DFT results

Compound & Case & Functional & Average volume per atom [A^3/atom] & observed \\
\hline
CrVO4-type PVO4 & AFM, alternating (001) planes & DFT (r2SCAN) & 10.7 & PVO4 (Cmcm): volume = 10.65 Å³/atom (diffraction) \\